{"formula": "MnSb2O6", "sg": "P-31m", "xc": "MS2", "max. atomic spin moment ms [μB]": 4.564, "observed": "MnSb2O6 (P321): ordered moment = 4.12 μB (for Mn, 6 K, neutron powder diffraction)"}
{"formula": "MgFe₂MnN", "sg": "P4/mmm", "case": "biaxial ε∥ = +1%, (001) plane", "xc": "sX-LDA", "max. atomic spin moment ms [μB]": 3.922}
{"formula": "Ca2OsBiO6", "sg": "R-3", "xc": "PBEsol+SOC", "max. atomic spin moment ms [μB]": 1.643, "maximum absolute site-resolved orbital moment m_orb [μB]": 0.122}
{"formula": "CsRbMnCl4Br2", "sg": "I-4m2", "case": "on the lattice of CsKMnCl4Br2", "xc": "HSE06", "max. atomic spin moment ms [μB]": 3.396}